{"compound": "NaRu(CO₃)₂", "space_group": "#148", "method": "HSE06 hybrid DFT", "theoretical electronic band gap [eV]": 2.47}
{"compound": "Mg₃Rh₂", "space_group": "#127", "method": "r2SCAN meta-GGA", "theoretical electronic band gap [eV]": 0.00}
{"compound": "BrCl", "space_group": "#63", "method": "HSE06 hybrid DFT", "theoretical electronic band gap [eV]": 2.95}
{"compound": "Ac₂MoSbO₈", "space_group": "#2", "method": "HSE06 hybrid DFT", "theoretical electronic band gap [eV]": 2.65}
{"compound": "Cs6Te2Se", "space_group": "Immm", "method": "r2SCAN+rVV10", "theoretical electronic band gap [eV]": 2.07}
{"compound": "K2Tl3Cl5", "space_group": "C2/m", "method": "HSE06 hybrid DFT", "theoretical electronic band gap [eV]": 3.31}
{"compound": "C₆H₆N₄O₈", "space_group": "#2", "method": "r2SCAN+rVV10", "theoretical electronic band gap [eV]": 3.29}
{"compound": "K₂UTiN₄", "space_group": "#10", "method": "HSE06 hybrid DFT", "theoretical electronic band gap [eV]": 1.79}
{"compound": "scheelite LuVO₄", "method": "GW (G0W0 from r2SCAN)", "theoretical electronic band gap [eV]": 4.53, "measured": "LuVO4 (I41/amd): optical gap = 3.76 eV (at an unstated temperature, by optical absorption, on a single crystal)"}
{"compound": "Sr₄MnN₄", "space_group": "#62", "method": "r2SCAN meta-GGA", "theoretical electronic band gap [eV]": 0.73}
{"compound": "Sr₆Ca₂CoFe₇O₂₄", "space_group": "#35", "method": "HSE06 hybrid DFT", "theoretical electronic band gap [eV]": 0.00}
{"compound": "RhPtSb", "space_group": "F-43m", "method": "HSE06 hybrid DFT", "theoretical electronic band gap [eV]": 0.00}
{"compound": "CuZnAs", "space_group": "F-43m", "method": "HSE06 hybrid DFT", "theoretical electronic band gap [eV]": 0.00}
{"compound": "MgTi", "space_group": "Pmmn", "method": "r2SCAN meta-GGA", "theoretical electronic band gap [eV]": 0.00}
{"compound": "Ba₂CuSn₂F₁₄", "space_group": "#15", "method": "HSE06 hybrid DFT", "theoretical electronic band gap [eV]": 5.27}
{"compound": "CaBiCr2O6", "space_group": "Pmn21", "method": "HSE06 hybrid DFT", "theoretical electronic band gap [eV]": 0.27}